rhombohedral Bi2Se3 (R-3m) by PBE+D3 -> mean atomic volume 29.0 Å³/atom; vs lab value: volume = 28.38 Å³/atom (diffraction)